Computed values

MACE-MPA-0 (machine-learned potential) gives Nb2Ir3 (Immm) (remark: without LO-TO splitting) a top zone-centre optical mode of 191 cm-1. LDA predicts that orthorhombic Sc4LiCu intermetallic (Cmmm) has a density of states within about 0.2 eV of the Fermi energy of 1.780 states/eV per atom. evGW0@PBEsol gives cubic spinel trigermanium tetranitride (ε_[001] = +1%, uniaxial) a computed lowest direct band-gap energy E_dir of 3.236 eV. GGA-PBEsol gives cubic iron monosilicide (FeSi) (Pm-3m) (remark: doubtful) a density of states within about 0.2 eV of the Fermi energy of 0.321 states/eV per atom. PBEsol on HSE06 bands + spin-orbit coupling gives hexagonal NaGeN (P6_3mc) a spherically averaged electron mobility μn (300 K) of 100.3 cm² V⁻¹ s⁻¹, an ab-plane electron mobility μe at T = 300 K of 113.9 cm² V⁻¹ s⁻¹, a c-axis electron mobility at 300 K of 73.22 cm² V⁻¹ s⁻¹, an orientation-averaged mobility of holes at 300 K of 10.20 cm² V⁻¹ s⁻¹, a basal-plane hole mobility at 300 K of 3.677 cm² V⁻¹ s⁻¹ and a hole mobility along the c axis at 300 K of 23.25 cm² V⁻¹ s⁻¹. r²SCAN gives tetragonal ScCuS2 (scandium copper sulfide) (P-42_1m) a ΔEf of -1.49 eV per atom. HSE predicts that tetragonal ScTiAg intermetallic (P4/nmm) has a ΔEf of -0.06 eV per atom. EAM (force field) gives Ta3Ni2 (I4/mmm) a mean atomic volume of 15.1 Å3/atom. SCAN predicts that hexagonal HfSe (hafnium selenide) (P-6m2) has a computed band gap of 0.00 eV. r²SCAN predicts that tetragonal LaScAg2F8 (lanthanum scandium silver fluoride) (I4/mmm) has a mean electronic dielectric constant ε∞ of 2.743, a zero-frequency electronic refractive index (directional average) of 1.656 and an extraordinary minus ordinary refractive index of -0.006. MACE-MPA-0 (machine-learned potential) predicts that In2Si2O7 (Fd-3m) has a ΔEf of -2.29 eV per atom. r²SCAN gives monoclinic ordered Al1.5In0.5S3 (Cm) (+1% equibiaxial strain in (001)) a maximum distance from Al to its first-shell neighbors of 2.329 Å and a relative change in the (001) interplanar spacing of -0.430 %. As measured, unstrained Ba2SnO4 (I4/mmm) has a volume of 16.17 Å³/atom (diffraction). rev-vdW-DF2 gives Ruddlesden-Popper dibarium stannate (-0.8% equibiaxial strain in (001)) a mean atomic volume of 16.4 Å3/atom. GGA-PBEsol gives SrNiRuGe2 (I-4m2) a lowest optical phonon frequency at Γ (imaginary shown as negative) of 133.1 cm-1, an e-ph resistivity at 300 K (I ∥ ab) of 23.56 uOhm cm, a phonon-induced electrical resistivity in the c direction at 300 K of 15.14 uOhm cm, a λe-ph of 0.235 and an electronic mean free path ℓ at 300 K of 10.26 nm. r²SCAN predicts that tetragonal Rh5Pt intermetallic (P4/mmm) has an a-axis lattice constant of 2.701 Å, a c lattice constant of 11.49 Å, a mass density of 14.05 g/cm3 and a mean nearest-neighbour (NN) spacing of 2.677 Å. r²SCAN+D3(BJ) predicts that TiSi5C6 (P3m1) has a mean atomic volume of 10.7 Å3/atom.